{"formula": "Ir₂Ni₄In₂BC", "sg": "I4/mmm", "xc": "SevenNet-l3i5 (machine-learned potential)", "E_f [eV atom⁻¹]": -0.07}
{"formula": "Ti₂N₂O", "sg": "I4/mmm", "xc": "PET-MAD-S 1.6 (machine-learned potential)", "softest optical mode frequency at q = 0 (negative if unstable) [1/cm]": 198.0, "lattice thermal conductivity (κ_xx + κ_yy + κ_zz)/3 at 300 K [W m⁻¹ K⁻¹]": 23.50, "lattice thermal conductivity κ_⊥ (normal to c) at 300 K [W m⁻¹ K⁻¹]": 23.44, "c-axis lattice thermal conductivity at 300 K [W m⁻¹ K⁻¹]": 23.62, "Tr(κ_L)/3 at 300 K with zero isotopic mass variance [W m⁻¹ K⁻¹]": 23.67}
{"formula": "tetragonal YC2", "sg": "I4/mmm", "case": "-1% uniaxial strain along [110]", "xc": "r2SCAN", "cell length a [Å]": 3.662, "cell length c [Å]": 6.186, "volumetric mass density [g/cc]": 4.520, "average distance from each atom to its closest neighbor [Å]": 1.678, "shortest bond length from Y to its first coordination sphere [Å]": 2.447, "d_max from Y to its first coordination shell [Å]": 2.684, "lab value": "unstrained YC2 (I4/mmm): a = 3.661, c = 6.173 Å; unstrained YC2 (tetragonal, I4/mmm): density 4.53 g/cm³ (theoretical)"}
{"formula": "B11 TiAg", "sg": "P4/nmm", "case": "+0.8% uniaxial strain along [110]", "xc": "HSE06", "mean atomic volume [Å³ per atom]": 17.3, "lab value": "unstrained TiAg (P4/mmm): volume 17.17 Å³/atom (diffraction)"}
{"formula": "AuAlTe₂", "sg": "R3̄m", "xc": "r2SCAN", "E_f [eV atom⁻¹]": -0.26}
{"formula": "Ba₂Ag₅BiSe₃S₃", "sg": "Cm", "xc": "PBEsol", "remark": "doubtful", "average ε_∞": 10.04, "directionally averaged long-wavelength refractive index": 3.168}
{"formula": "SnHf₂SiO₈", "sg": "Immm", "xc": "HSE06", "calculated minimum direct band gap [eV]": 3.842, "hole conductivity effective mass (directional harmonic mean) [m₀]": 1.550}
{"formula": "LuYRu2Si2", "sg": "P4mm", "xc": "PBEsol", "mean atomic volume [Å³ per atom]": 18.3}
{"formula": "KHCl₂", "sg": "R3̄m", "xc": "r2SCAN", "static ε_r": 9.3}
{"formula": "Y2Mn2CoRuGe4", "sg": "C222", "xc": "PBEsol+DMFT", "calculated band gap [eV]": 0.00}
{"formula": "Sc₄B₂SbTe", "sg": "P6̄m2", "case": "same cell size and shape as Sc₄C₂SbTe", "xc": "LDA", "electronic density of states near the Fermi level (within about 0.2 eV) [states/eV per atom]": 0.758}
{"formula": "CsAcSe₂", "sg": "P6₃/mmc", "case": "(112̄0) plane strained biaxially by +1.6%, remaining dimensions unchanged", "xc": "r2SCAN", "remark": "without LO-TO splitting", "maximum zone-center phonon frequency (no LO-TO splitting) [1/cm]": 164}